Relaxed structures from a DFT study of Ir on In's site in InSb (F-43m)

They can include metastable forms and reference structures, such as a clean host or a free molecule. Learned potentials proposed many of the starting structures, and made any amorphous part.

A periodic cell (In63IrSb64), relaxed in r2SCAN+rVV10:
128
Lattice="-13.0415 0 13.0415 0 13.0415 13.0415 -13.0415 13.0415 0" pbc="T T T"
Ir -0.019 0.035 0.018
In -3.215 0.002 3.218
In -3.248 6.489 3.248
In -13.05 9.848 3.227
In -9.783 6.533 3.254
In -6.511 9.766 3.259
Sb -4.887 4.878 4.887
Sb -8.148 8.148 4.894
Sb -11.4 11.419 4.893
Sb -14.659 14.668 4.887
In -6.521 0.01 6.522
In -13.047 6.529 6.518
In -6.521 6.504 6.52
In -16.302 9.796 6.521
In -9.783 9.768 6.532
In -3.26 9.767 6.507
In -13.034 13.042 6.526
In -6.522 13.032 6.519
In -16.295 16.301 6.525
Sb -4.895 8.149 8.145
Sb -8.154 4.879 8.153
Sb -11.414 8.138 8.162
Sb -14.663 11.411 8.16
Sb -8.154 11.412 8.153
Sb -17.925 14.669 8.158
Sb -11.407 14.68 8.154
Sb -14.664 17.941 8.152
In -9.828 0.013 9.828
In -9.791 6.492 9.792
In -3.257 6.534 9.782
In -19.569 9.798 9.784
In -13.046 9.77 9.792
In -6.529 9.77 9.781
In -16.295 13.038 9.791
In -9.785 13.044 9.785
In -19.558 16.303 9.788
In -13.035 16.312 9.787
Sb -11.416 4.852 11.416
Sb -14.669 8.13 11.415
Sb -8.159 8.139 11.411
Sb -17.926 11.411 11.422
Sb -11.412 11.407 11.413
Sb -4.888 11.42 11.398
Sb -21.195 14.673 11.424
Sb -14.668 14.68 11.414
Sb -8.153 14.679 11.407
Sb -17.928 17.942 11.416
Sb -11.411 17.956 11.412
Sb -14.671 21.227 11.412
In -13.042 6.491 13.042
In -6.517 6.531 13.048
In -16.293 9.77 13.039
In -9.79 9.769 13.044
In -3.223 9.849 13.05
In -22.874 9.866 13.038
In -13.041 13.041 13.041
In -6.524 13.04 13.032
In -16.296 16.311 13.049
In -9.786 16.311 13.034
In -13.041 19.593 13.042
In -19.56 13.042 13.05
In -22.855 16.256 13.07
Sb -24.586 14.502 14.521
Sb -14.513 24.619 14.512
Sb -14.664 4.849 14.664
Sb -17.921 8.137 14.67
Sb -11.414 8.129 14.668
Sb -21.192 11.421 14.688
Sb -14.669 11.406 14.67
Sb -8.157 11.41 14.661
Sb -17.929 14.679 14.675
Sb -11.413 14.679 14.668
Sb -4.883 14.666 14.657
Sb -21.2 17.92 14.672
Sb -8.151 17.939 14.664
Sb -14.67 17.954 14.671
Sb -17.914 21.228 14.663
Sb -11.413 21.228 14.672
In -13.038 9.769 16.293
In -6.517 9.797 16.302
In -16.298 13.044 16.297
In -9.788 13.037 16.293
In -22.841 13.062 16.287
In -26.053 16.248 16.265
In -19.554 16.314 16.308
In -13.048 16.311 16.296
In -6.52 16.3 16.291
In -22.813 19.562 16.309
In -16.299 19.594 16.3
Sb -14.669 8.136 17.921
Sb -17.93 11.412 17.927
Sb -11.419 11.41 17.924
Sb -21.194 14.687 17.93
Sb -14.674 14.679 17.928
Sb -8.154 14.669 17.922
Sb -24.449 17.919 17.92
Sb -11.416 17.941 17.927
Sb -17.928 17.956 17.928
Sb -21.191 21.209 17.935
Sb -14.663 21.228 17.917
Sb -17.914 24.469 17.917
In -9.78 9.8 19.568
In -13.048 13.041 19.556
In -22.815 16.317 19.572
In -16.308 16.313 19.553
In -9.784 16.302 19.553
In -26.071 19.574 19.567
In -19.561 19.581 19.563
Sb -14.684 11.418 21.188
Sb -17.93 14.684 21.191
Sb -11.421 14.673 21.19
Sb -14.674 17.919 21.2
Sb -21.195 17.96 21.199
Sb -24.463 21.24 21.217
Sb -17.935 21.209 21.195
Sb -21.215 24.477 21.218
In -16.283 13.061 22.835
In -19.568 16.314 22.816
In -13.065 16.257 22.849
In -22.824 19.6 22.828
In -16.309 19.56 22.815
In -13.036 9.861 22.87
Sb -17.919 17.917 24.451
Sb -21.219 21.241 24.469
Sb -14.519 14.5 24.58
Sb -24.63 24.658 24.626
In -16.26 16.245 26.051
In -19.565 19.572 26.073

A periodic cell (In63IrSb64, charge -1, atomic moments summing to 0.6 μB), relaxed in r2SCAN+rVV10:
128
Lattice="-13.0415 0 13.0415 0 13.0415 13.0415 -13.0415 13.0415 0" pbc="T T T"
In -3.25 6.493 3.249
In -6.527 9.773 3.254
Sb -4.888 4.873 4.888
Sb -8.153 8.138 4.891
Sb -11.4 11.411 4.881
Sb -14.663 14.674 4.88
In -6.521 6.501 6.519
In -16.301 9.795 6.507
In -9.785 9.768 6.523
In -3.257 9.772 6.521
In -13.034 13.041 6.508
In -6.521 13.037 6.522
In -16.295 16.287 6.522
Sb -11.405 14.672 8.148
Sb -8.156 4.873 8.154
Sb -11.412 8.135 8.156
Sb -4.89 8.138 8.15
Sb -14.664 11.413 8.15
Sb -8.149 11.402 8.151
Sb -17.934 14.667 8.16
Sb -14.667 17.931 8.15
In -9.793 6.489 9.794
In -19.575 9.793 9.78
In -13.046 9.771 9.784
In -6.519 9.769 9.785
In -16.298 13.035 9.788
In -9.777 13.041 9.781
In -19.575 16.284 9.798
In -13.032 16.305 9.782
In -16.296 19.559 9.789
Sb -11.42 4.848 11.42
Sb -14.671 8.137 11.415
Sb -8.155 8.136 11.412
Sb -17.936 11.412 11.421
Sb -11.409 11.404 11.411
Sb -4.875 11.409 11.399
Sb -21.22 14.662 11.427
Sb -14.669 14.676 11.413
Sb -8.142 14.671 11.409
Sb -17.937 17.929 11.417
Sb -11.411 17.944 11.413
Sb -14.667 21.213 11.408
Ir -13.03 0.024 13.033
In -13.046 6.49 13.045
In -16.305 9.771 13.041
In -9.782 9.771 13.046
In -13.043 13.037 13.041
In -6.501 13.038 13.036
In -9.779 16.303 13.032
In -13.042 19.582 13.043
In -19.581 13.036 13.054
In -22.88 16.238 13.09
In -16.303 16.302 13.05
In -19.554 19.569 13.054
In -16.232 22.896 13.057
Sb -24.62 14.506 14.546
Sb -14.498 24.649 14.503
Sb -14.669 4.85 14.67
Sb -17.932 8.137 14.674
Sb -11.414 8.135 14.67
Sb -21.216 11.408 14.68
Sb -14.674 11.404 14.673
Sb -8.146 11.411 14.664
Sb -17.939 14.672 14.676
Sb -11.412 14.673 14.667
Sb -4.872 14.671 14.664
Sb -21.206 17.92 14.668
Sb -14.672 17.942 14.672
Sb -8.148 17.929 14.668
Sb -17.901 21.23 14.655
Sb -11.41 21.214 14.669
In -13.056 22.894 16.24
In -16.24 26.066 16.246
In -13.04 9.77 16.302
In -16.306 13.04 16.304
In -9.786 13.033 16.296
In -22.857 13.077 16.271
In -26.036 16.26 16.272
In -19.562 16.316 16.309
In -13.051 16.299 16.301
In -6.517 16.285 16.292
In -22.808 19.567 16.313
In -16.298 19.589 16.298
In -9.789 19.558 16.294
In -19.543 22.835 16.301
Sb -14.673 8.137 17.929
Sb -17.936 11.402 17.933
Sb -11.419 11.411 17.933
Sb -21.196 14.676 17.927
Sb -14.677 14.67 17.937
Sb -8.157 14.665 17.93
Sb -24.447 17.931 17.928
Sb -11.418 17.928 17.934
Sb -17.928 17.954 17.928
Sb -21.185 21.214 17.932
Sb -14.656 21.229 17.906
Sb -17.91 24.477 17.912
In -9.777 9.793 19.573
In -13.053 13.034 19.577
In -22.814 16.315 19.566
In -16.308 16.315 19.56
In -9.795 16.284 19.569
In -26.072 19.567 19.57
In -19.561 19.58 19.563
In -13.052 19.567 19.555
In -19.562 26.079 19.562
Sb -14.68 11.405 21.21
Sb -17.924 14.675 21.196
Sb -11.426 14.663 21.213
Sb -14.669 17.919 21.206
Sb -21.191 17.95 21.196
Sb -24.457 21.217 21.206
Sb -17.932 21.214 21.189
Sb -21.211 24.474 21.211
In -19.56 16.313 22.817
In -22.823 19.585 22.825
In -16.311 19.567 22.81
In -16.267 13.075 22.854
In -13.087 16.239 22.876
In -26.048 22.876 22.869
In -22.883 26.052 22.879
Sb -17.923 17.93 24.45
Sb -21.209 21.22 24.462
Sb -14.54 14.502 24.616
Sb -24.618 24.61 24.611
In -16.265 16.256 26.035
In -22.876 22.88 26.048
In -19.57 19.567 26.071

A periodic cell (In63IrSb64, charge +1, atomic moments summing to 0.6 μB), relaxed in r2SCAN+rVV10:
128
Lattice="-13.0415 0 13.0415 0 13.0415 13.0415 -13.0415 13.0415 0" pbc="T T T"
Ir -0.007 0.013 0.006
In -3.233 0.026 3.238
In -13.034 9.84 3.232
In -13.036 16.251 3.239
In -6.531 3.27 3.26
In -9.787 6.534 3.254
In -3.254 6.495 3.256
In -6.509 9.764 3.267
In -9.792 13.043 3.255
Sb -4.889 4.88 4.891
Sb -8.15 8.144 4.892
Sb -11.402 11.417 4.907
Sb -14.668 14.67 4.908
In -6.519 0.013 6.521
In -13.043 6.529 6.517
In -6.523 6.508 6.52
In -16.302 9.792 6.524
In -9.775 9.763 6.536
In -3.267 9.762 6.507
In -13.039 13.039 6.541
In -6.52 13.038 6.522
In -16.303 16.313 6.537
In -9.783 16.316 6.537
Sb -4.894 8.144 8.147
Sb -8.153 4.88 8.152
Sb -11.415 8.139 8.165
Sb -14.671 11.407 8.163
Sb -8.154 11.416 8.157
Sb -17.929 14.669 8.157
Sb -11.411 14.679 8.16
Sb -14.666 17.943 8.16
In -9.807 0.028 9.805
In -6.511 3.271 9.782
In -16.301 6.517 9.783
In -9.786 6.496 9.789
In -3.259 6.534 9.786
In -19.563 9.794 9.783
In -13.042 9.775 9.793
In -6.533 9.763 9.776
In -16.297 13.044 9.789
In -9.788 13.043 9.791
In -13.04 16.311 9.79
In -6.53 16.315 9.787
Sb -11.419 4.854 11.42
Sb -14.666 8.136 11.416
Sb -8.161 8.138 11.416
Sb -17.924 11.407 11.414
Sb -11.414 11.408 11.418
Sb -4.901 11.417 11.4
Sb -21.18 14.67 11.416
Sb -14.669 14.677 11.414
Sb -8.156 14.679 11.413
Sb -17.927 17.941 11.417
Sb -11.411 17.949 11.412
Sb -14.668 21.219 11.413
In -19.565 6.528 13.042
In -13.04 6.498 13.043
In -6.517 6.527 13.044
In -16.292 9.775 13.041
In -9.789 9.773 13.044
In -3.229 9.839 13.031
In -19.548 13.039 13.046
In -13.041 13.046 13.042
In -6.535 13.037 13.038
In -3.229 16.247 13.038
In -22.848 16.253 13.048
In -16.295 16.311 13.044
In -9.789 16.31 13.04
In -13.043 19.58 13.04
In -22.86 9.845 13.051
Sb -24.589 14.502 14.532
Sb -14.524 24.621 14.523
Sb -14.661 4.854 14.664
Sb -17.919 8.14 14.67
Sb -11.413 8.135 14.669
Sb -21.182 11.418 14.683
Sb -14.665 11.409 14.668
Sb -8.158 11.405 14.67
Sb -17.925 14.679 14.671
Sb -11.412 14.677 14.67
Sb -4.902 14.667 14.667
Sb -21.206 17.917 14.67
Sb -14.671 17.949 14.67
Sb -8.157 17.941 14.667
Sb -17.914 21.229 14.663
Sb -11.419 21.219 14.667
In -13.038 9.774 16.293
In -6.517 9.793 16.3
In -16.294 13.044 16.293
In -9.785 13.042 16.294
In -19.549 16.316 16.299
In -13.043 16.31 16.292
In -22.818 19.561 16.303
In -16.294 19.59 16.293
Sb -14.666 8.139 17.92
Sb -17.927 11.417 17.927
Sb -11.409 11.406 17.922
Sb -21.197 14.694 17.927
Sb -14.67 14.678 17.923
Sb -8.154 14.668 17.926
Sb -24.451 17.918 17.917
Sb -11.418 17.943 17.924
Sb -17.927 17.959 17.926
Sb -21.19 21.201 17.928
Sb -14.666 21.229 17.915
Sb -17.914 24.463 17.917
In -13.044 13.038 19.543
In -16.297 16.316 19.548
In -9.779 16.313 19.546
In -13.039 6.527 19.567
In -9.778 9.792 19.56
In -19.56 19.579 19.563
Sb -14.679 11.416 21.176
Sb -17.923 14.693 21.198
Sb -11.414 14.67 21.175
Sb -14.669 17.919 21.205
Sb -21.194 17.958 21.199
Sb -24.457 21.23 21.209
Sb -17.929 21.2 21.199
Sb -21.209 24.465 21.209
In -16.289 13.041 22.83
In -13.043 16.254 22.843
In -22.828 19.589 22.832
In -13.048 9.841 22.854
Sb -17.913 17.916 24.459
Sb -21.212 21.233 24.463
Sb -14.525 14.502 24.583
Sb -24.608 24.637 24.603

A periodic cell (In26IrSb27, charge +2), relaxed in HSE06:
54
Lattice="9.7811 0 -9.7811 0 9.7811 -9.7811 9.7811 9.7811 0" pbc="T T T"
Sb 11.205 11.24 -18.122
Sb 14.666 14.651 -17.954
Sb 18.042 18.083 -18.034
In 13.009 9.783 -16.325
Sb 11.411 8.168 -14.653
Sb 14.674 11.436 -14.681
Sb 11.416 14.647 -14.689
Sb 17.928 14.653 -14.682
Sb 14.668 17.891 -14.685
Sb 8.149 11.401 -14.629
In 9.778 9.768 -13.009
In 13.03 13.031 -13.032
In 16.307 16.283 -13.038
Sb 11.409 4.91 -11.421
Sb 8.14 8.134 -11.413
Sb 14.673 8.17 -11.421
Sb 4.909 11.398 -11.411
Sb 11.41 11.406 -11.41
Sb 14.675 14.649 -11.413
Sb 8.174 14.68 -11.408
Sb 11.303 18.081 -11.337
Sb 18.13 11.256 -11.243
In 9.776 6.527 -9.788
In 3.244 6.553 -9.764
In 6.533 9.768 -9.784
In 13.025 9.767 -9.791
In 9.781 13.028 -9.79
Ir 9.777 19.473 -9.8
In 6.544 3.239 -9.732
Sb 8.147 4.907 -8.154
Sb 11.412 8.136 -8.166
Sb 4.885 8.168 -8.158
Sb 8.15 11.408 -8.171
Sb 14.649 11.396 -8.165
Sb 11.391 14.679 -8.178
In 9.78 9.772 -6.564
In 6.532 13.036 -6.551
In 6.507 0.064 -6.5
In 9.714 3.244 -6.527
In 3.266 3.301 -6.547
In 6.492 6.528 -6.515
In 13.033 6.501 -6.549
In 0.039 6.551 -6.524
Sb 11.41 11.406 -4.951
Sb 4.89 4.884 -4.896
Sb 8.149 8.167 -4.924
In 3.278 0.069 -3.301
In 0.067 3.252 -3.271
In 3.287 6.528 -3.276
In 9.752 6.545 -3.281
In 6.517 3.297 -3.246
In 6.557 9.782 -3.247
In 3.229 3.235 -0.059
In 6.539 6.551 -0.039

A periodic cell (In26IrSb27, charge +1, net moment 1 μB), relaxed in HSE06:
54
Lattice="9.7811 0 -9.7811 0 9.7811 -9.7811 9.7811 9.7811 0" pbc="T T T"
Sb 18.063 18.106 -18.069
Sb 11.286 11.199 -18.044
Sb 14.671 14.673 -17.943
In 9.793 6.588 -16.315
In 13.054 9.794 -16.281
In 9.788 12.998 -16.306
In 13.044 16.296 -16.304
Sb 14.672 11.456 -14.671
Sb 11.412 14.672 -14.668
Sb 17.936 14.671 -14.676
Sb 14.672 17.923 -14.671
Sb 11.425 8.158 -14.648
Sb 8.161 11.406 -14.634
In 9.786 9.767 -13.009
In 13.033 13.056 -13.022
In 16.301 16.294 -13.037
Sb 11.403 4.849 -11.403
Sb 8.154 8.125 -11.402
Sb 14.658 8.157 -11.427
Sb 4.917 11.403 -11.398
Sb 11.408 11.417 -11.404
Sb 8.165 14.704 -11.402
Sb 14.673 14.67 -11.396
Sb 18.053 11.19 -11.3
Sb 11.268 18.103 -11.287
Ir 9.781 0.004 -9.782
In 9.779 6.492 -9.779
In 3.237 6.588 -9.764
In 16.324 6.582 -9.789
In 6.544 9.767 -9.773
In 13.019 9.764 -9.788
In 3.241 12.993 -9.775
In 16.325 12.991 -9.77
In 9.778 13.052 -9.783
Sb 8.162 4.848 -8.152
Sb 11.404 8.125 -8.16
Sb 8.153 11.418 -8.157
Sb 14.641 11.4 -8.161
Sb 11.394 14.7 -8.164
Sb 4.905 8.16 -8.134
In 6.531 0.058 -6.521
In 3.252 3.299 -6.535
In 6.524 6.497 -6.524
In 9.777 9.767 -6.549
In 6.53 13.057 -6.537
Sb 4.89 4.881 -4.89
Sb 8.139 8.156 -4.913
Sb 11.403 11.404 -4.927
In 3.255 0.057 -3.255
In 3.26 6.496 -3.252
In 6.508 9.788 -3.282
In 6.532 3.297 -3.241
In 9.779 6.58 -3.25
In 9.788 12.998 -3.249

A periodic cell (In26IrSb27), relaxed in HSE06:
54
Lattice="9.7811 0 -9.7811 0 9.7811 -9.7811 9.7811 9.7811 0" pbc="T T T"
In 13.013 12.969 -19.515
Sb 18.132 18.159 -18.142
Sb 14.683 14.691 -17.952
Sb 11.377 11.147 -17.948
In 9.779 6.613 -16.348
In 9.827 12.976 -16.319
In 16.312 13.07 -16.311
In 13.05 16.298 -16.297
Sb 8.162 11.412 -14.653
Sb 14.672 11.463 -14.671
Sb 11.4 14.691 -14.659
Sb 17.952 14.688 -14.678
Sb 14.672 17.953 -14.67
Sb 11.427 8.142 -14.647
In 9.787 9.771 -13.026
In 13.036 13.069 -13.027
In 16.295 16.296 -13.043
Sb 11.392 4.814 -11.391
Sb 8.157 8.131 -11.405
Sb 14.645 8.136 -11.428
Sb 17.969 11.102 -11.391
Sb 4.905 11.41 -11.395
Sb 11.407 11.421 -11.407
Sb 8.155 14.704 -11.412
Sb 14.666 14.687 -11.382
Sb 11.194 18.157 -11.218
Ir 9.788 0.177 -9.775
In 9.78 6.484 -9.78
In 3.205 6.616 -9.775
In 16.353 6.608 -9.779
In 6.537 9.771 -9.774
In 13.025 9.767 -9.789
In 16.342 12.954 -9.815
In 9.779 13.063 -9.783
Sb 8.17 4.814 -8.168
Sb 11.403 8.129 -8.158
Sb 8.155 11.421 -8.154
Sb 14.652 11.405 -8.164
Sb 11.404 14.701 -8.153
Sb 4.914 8.144 -8.133
In 6.565 0.043 -6.56
In 3.255 3.285 -6.528
In 6.541 6.471 -6.545
In 3.325 9.766 -6.452
In 9.773 9.767 -6.535
Sb 4.89 4.883 -4.889
Sb 8.134 8.133 -4.917
Sb 11.401 11.408 -4.912
In 6.449 9.752 -3.336
In 3.218 0.044 -3.217
In 6.529 3.281 -3.248
In 3.236 6.471 -3.237
In 9.793 6.604 -3.218
In 9.746 12.962 -3.229

A periodic cell (In26IrSb27, charge -1, net moment 1 μB), relaxed in HSE06:
54
Lattice="9.7811 0 -9.7811 0 9.7811 -9.7811 9.7811 9.7811 0" pbc="T T T"
In 13 12.986 -19.485
In 16.355 16.355 -19.537
Sb 18.16 18.078 -18.156
Sb 11.328 11.216 -17.982
Sb 14.674 14.691 -17.938
In 13.048 9.8 -16.282
In 9.844 12.999 -16.317
In 16.291 13.059 -16.293
In 13.058 16.312 -16.284
In 19.54 16.355 -16.345
Sb 11.421 8.132 -14.666
Sb 8.167 11.409 -14.669
Sb 14.668 11.42 -14.668
Sb 11.411 14.691 -14.659
Sb 17.932 14.69 -14.671
Sb 14.667 17.991 -14.666
In 16.287 9.798 -13.055
In 13.023 6.49 -13.017
In 9.791 9.766 -13.036
In 6.516 13.029 -13.031
In 19.494 12.987 -13.004
In 13.05 13.058 -13.039
In 9.802 16.349 -12.995
In 16.28 16.311 -13.049
Sb 11.399 4.825 -11.399
Sb 8.155 8.135 -11.401
Sb 14.673 8.133 -11.421
Sb 4.876 11.405 -11.383
Sb 11.412 11.416 -11.409
Sb 8.142 14.675 -11.417
Sb 14.664 14.691 -11.39
Sb 18.013 11.184 -11.34
Sb 11.162 18.08 -11.191
Ir 9.787 0.125 -9.767
In 9.778 6.477 -9.777
In 6.519 9.766 -9.765
In 13.04 9.761 -9.79
In 16.342 12.977 -9.838
In 9.779 13.055 -9.777
In 12.976 16.364 -9.791
Sb 8.156 4.827 -8.155
Sb 11.401 8.133 -8.154
Sb 14.675 11.402 -8.167
Sb 4.883 8.138 -8.135
Sb 8.145 11.416 -8.144
Sb 11.415 14.672 -8.136
In 6.609 0.008 -6.6
In 6.534 6.492 -6.537
In 9.766 9.763 -6.517
In 13.043 13.03 -6.515
Sb 4.889 4.877 -4.886
Sb 8.134 8.131 -4.888
Sb 11.386 11.408 -4.884
In 3.165 0.01 -3.168

A periodic cell (In26IrSb27, charge -2), relaxed in HSE06:
54
Lattice="9.7811 0 -9.7811 0 9.7811 -9.7811 9.7811 9.7811 0" pbc="T T T"
In 12.967 12.998 -19.491
Sb 18.197 17.994 -18.18
Sb 11.236 11.241 -18.082
Sb 14.654 14.675 -17.944
In 12.964 9.851 -16.367
In 9.849 13.01 -16.358
In 16.433 19.53 -16.439
In 16.259 13.033 -16.293
In 13.065 16.312 -16.286
Sb 11.413 8.129 -14.707
Sb 8.168 11.405 -14.706
Sb 14.653 11.366 -14.69
Sb 11.415 14.673 -14.689
Sb 17.892 14.688 -14.684
Sb 14.658 18.029 -14.685
In 9.79 9.758 -13.066
In 6.5 12.995 -13.053
In 13.059 13.033 -13.076
In 16.259 16.33 -13.073
In 13.041 6.538 -13.031
In 16.348 9.857 -13.01
In 19.475 13.043 -13.012
In 9.808 16.295 -13.007
Sb 11.411 4.87 -11.422
Sb 8.145 8.143 -11.415
Sb 14.715 8.141 -11.42
Sb 4.842 11.397 -11.393
Sb 11.418 11.399 -11.427
Sb 8.131 14.633 -11.433
Sb 14.654 14.69 -11.43
Sb 18.064 11.273 -11.309
Sb 11.123 18 -11.179
In 16.346 13.026 -9.87
In 9.779 6.495 -9.783
In 6.492 9.759 -9.774
In 13.064 9.762 -9.798
Ir 19.528 9.832 -9.808
In 9.779 13.031 -9.783
In 12.962 16.32 -9.82
In 6.578 16.31 -9.749
Sb 8.14 4.868 -8.152
Sb 4.84 8.136 -8.154
Sb 11.408 8.148 -8.155
Sb 14.708 11.41 -8.183
Sb 8.133 11.399 -8.146
Sb 11.424 14.635 -8.133
In 9.744 16.301 -6.567
In 6.519 6.537 -6.534
In 9.765 9.763 -6.502
In 13.06 13.001 -6.509
Sb 4.89 4.885 -4.891
Sb 8.14 8.133 -4.862
Sb 11.376 11.419 -4.865
In 12.891 9.75 -3.141

A periodic cell (In26IrSb27, charge -4), relaxed in HSE06:
54
Lattice="9.7811 0 -9.7811 0 9.7811 -9.7811 9.7811 9.7811 0" pbc="T T T"
In 12.951 12.943 -19.469
In 16.368 16.381 -19.428
Sb 11.18 11.185 -18.166
Sb 18.049 18.165 -18.053
Sb 14.649 14.642 -17.97
In 12.951 9.907 -16.395
In 9.873 12.935 -16.39
In 19.433 16.38 -16.376
In 16.262 13.064 -16.259
In 13.028 16.234 -16.313
In 16.306 19.487 -16.306
Sb 11.401 8.159 -14.728
Sb 8.124 11.432 -14.688
Sb 14.671 11.36 -14.673
Sb 11.37 14.641 -14.696
Sb 17.971 14.647 -14.651
Sb 14.676 17.849 -14.674
In 9.783 9.789 -13.075
In 13.08 13.061 -13.086
In 13.021 6.572 -13.025
In 19.465 12.932 -12.958
In 6.552 13.086 -13.003
In 16.321 16.24 -13.03
In 9.914 16.377 -12.97
In 13.048 19.482 -13.037
In 16.389 9.904 -12.945
Sb 11.419 4.852 -11.429
Sb 8.153 8.151 -11.407
Sb 14.719 8.156 -11.401
Sb 4.872 11.431 -11.428
Sb 11.417 11.43 -11.42
Sb 14.697 14.644 -11.383
Sb 8.165 14.764 -11.393
Sb 11.3 18.157 -11.297
Sb 18.156 11.187 -11.177
In 16.385 12.943 -9.868
In 12.983 16.376 -9.913
In 9.781 6.471 -9.78
In 6.492 9.791 -9.773
In 13.072 9.79 -9.782
In 9.785 13.089 -9.777
Ir 9.784 19.448 -9.788
Sb 11.409 8.146 -8.152
Sb 4.841 8.157 -8.158
Sb 11.405 14.764 -8.162
Sb 8.135 4.856 -8.133
Sb 8.148 11.43 -8.139
Sb 14.686 11.434 -8.125
In 6.538 6.572 -6.527
In 9.781 9.785 -6.483
In 13.011 13.084 -6.543
Sb 4.89 4.923 -4.885
Sb 11.438 11.426 -4.867
Sb 8.16 8.159 -4.83

A periodic cell (In26IrSb27, charge -3, net moment 1 μB), relaxed in HSE06:
54
Lattice="9.7811 0 -9.7811 0 9.7811 -9.7811 9.7811 9.7811 0" pbc="T T T"
In 12.968 12.971 -19.49
In 16.364 16.327 -19.487
Sb 11.232 11.225 -18.114
Sb 18.142 18.057 -18.148
Sb 14.65 14.656 -17.956
In 12.964 9.86 -16.38
In 9.86 12.968 -16.378
In 19.477 16.325 -16.37
In 16.394 19.482 -16.403
In 16.259 13.036 -16.285
In 13.053 16.278 -16.296
Sb 11.404 8.129 -14.724
Sb 8.148 11.404 -14.711
Sb 14.659 11.356 -14.686
Sb 11.396 14.651 -14.701
Sb 17.918 14.666 -14.675
Sb 14.667 17.961 -14.688
In 9.786 9.765 -13.079
In 13.064 13.039 -13.084
In 16.275 16.292 -13.062
In 13.033 6.544 -13.034
In 16.363 9.865 -12.99
In 6.519 13.016 -13.042
In 19.474 12.996 -13.001
In 9.855 16.318 -12.998
In 12.948 19.485 -12.971
Sb 11.414 4.858 -11.429
Sb 8.147 8.14 -11.418
Sb 14.719 8.136 -11.415
Sb 4.851 11.399 -11.419
Sb 11.417 11.402 -11.429
Sb 8.141 14.675 -11.426
Sb 14.674 14.661 -11.416
Sb 18.095 11.247 -11.275
Sb 11.203 18.047 -11.234
In 16.362 12.98 -9.88
In 12.972 16.327 -9.867
In 9.779 6.48 -9.786
In 6.487 9.763 -9.78
In 13.071 9.767 -9.795
In 9.78 13.046 -9.787
Sb 8.139 4.852 -8.154
Sb 4.839 8.129 -8.162
Sb 11.409 8.142 -8.158
Sb 14.708 11.406 -8.164
Sb 8.136 11.402 -8.149
Sb 11.417 14.675 -8.148
In 6.528 6.537 -6.54
In 9.77 9.766 -6.497
In 13.044 13.018 -6.531
Sb 4.889 4.89 -4.895
Sb 8.148 8.131 -4.856
Sb 11.405 11.412 -4.87
Ir 9.774 9.789 -0.032

A periodic cell (In26IrSb27), relaxed in HSE06:
54
Lattice="9.7811 0 -9.7811 0 9.7811 -9.7811 9.7811 9.7811 0" pbc="T T T"
Sb 11.25 11.27 -18.084
Sb 18.1 18.014 -18.086
Sb 14.667 14.67 -17.933
In 12.995 9.831 -16.345
In 16.295 13.038 -16.297
In 13.049 16.307 -16.295
Sb 11.422 8.158 -14.682
Sb 8.168 11.412 -14.669
Sb 14.67 11.402 -14.673
Sb 11.413 14.671 -14.674
Sb 17.924 14.674 -14.671
Sb 14.668 17.967 -14.674
In 9.771 3.254 -13.013
In 9.79 9.769 -13.038
In 16.347 9.83 -12.999
In 13.046 13.037 -13.047
In 9.783 16.319 -13.019
In 16.291 16.313 -13.048
Sb 11.418 4.894 -11.416
Sb 8.152 8.145 -11.41
Sb 14.69 8.159 -11.415
Sb 4.889 11.409 -11.393
Sb 11.414 11.409 -11.412
Sb 8.151 14.662 -11.411
Sb 14.67 14.673 -11.414
Sb 18.085 11.282 -11.269
Sb 11.249 18.016 -11.25
In 6.554 3.248 -9.792
In 13.004 3.24 -9.768
In 3.236 6.542 -9.77
In 9.78 6.51 -9.78
In 6.523 9.768 -9.773
In 13.041 9.767 -9.787
In 9.783 13.036 -9.779
In 6.549 16.322 -9.779
Ir 9.773 19.538 -9.787
Sb 11.408 8.145 -8.153
Sb 14.674 11.408 -8.169
Sb 8.144 4.893 -8.144
Sb 4.877 8.16 -8.141
Sb 8.148 11.409 -8.149
Sb 11.415 14.658 -8.145
In 6.581 0.029 -6.574
In 9.794 3.245 -6.554
In 3.271 3.259 -6.514
In 0.009 6.538 -6.535
In 6.515 6.538 -6.509
In 9.774 9.769 -6.521
Sb 4.893 4.889 -4.888
Sb 8.145 8.158 -4.874
Sb 11.394 11.412 -4.891
In 6.518 3.261 -3.26
In 3.273 6.537 -3.263
In 3.202 0.03 -3.203

A periodic cell (In26IrSb27, charge +2), relaxed in DD-RSH-CAM:
54
Lattice="9.7811 0 -9.7811 0 9.7811 -9.7811 9.7811 9.7811 0" pbc="T T T"
Sb 11.189 11.231 -18.132
Sb 14.665 14.65 -17.96
Sb 18.047 18.093 -18.034
In 13.001 9.794 -16.332
Sb 11.413 8.169 -14.657
Sb 14.674 11.432 -14.681
Sb 11.414 14.645 -14.69
Sb 17.931 14.652 -14.682
Sb 14.668 17.89 -14.685
Sb 8.15 11.402 -14.629
In 9.778 9.767 -13.01
In 13.031 13.032 -13.032
In 16.307 16.281 -13.038
Sb 11.41 4.907 -11.421
Sb 8.139 8.133 -11.412
Sb 14.678 8.171 -11.422
Sb 4.907 11.399 -11.409
Sb 11.411 11.406 -11.41
Sb 14.676 14.648 -11.409
Sb 8.175 14.684 -11.408
Sb 11.299 18.09 -11.337
Sb 18.145 11.247 -11.233
In 9.776 6.525 -9.788
In 3.239 6.559 -9.771
In 6.531 9.767 -9.783
In 13.027 9.766 -9.791
In 9.781 13.029 -9.79
Ir 9.777 19.464 -9.801
In 6.552 3.232 -9.738
Sb 8.147 4.904 -8.154
Sb 11.412 8.135 -8.167
Sb 4.879 8.169 -8.156
Sb 8.149 11.408 -8.171
Sb 14.65 11.396 -8.166
Sb 11.39 14.682 -8.178
In 9.78 9.771 -6.563
In 6.531 13.037 -6.551
In 6.509 0.061 -6.501
In 9.72 3.238 -6.533
In 3.265 3.301 -6.549
In 6.492 6.529 -6.516
In 13.034 6.5 -6.55
In 0.034 6.556 -6.527
Sb 11.41 11.407 -4.95
Sb 4.89 4.883 -4.896
Sb 8.148 8.168 -4.921
In 3.277 0.066 -3.299
In 0.061 3.247 -3.266
In 3.287 6.529 -3.275
In 9.757 6.549 -3.279
In 6.519 3.296 -3.244
In 6.564 9.793 -3.24
In 3.22 3.228 -0.052
In 6.545 6.557 -0.032
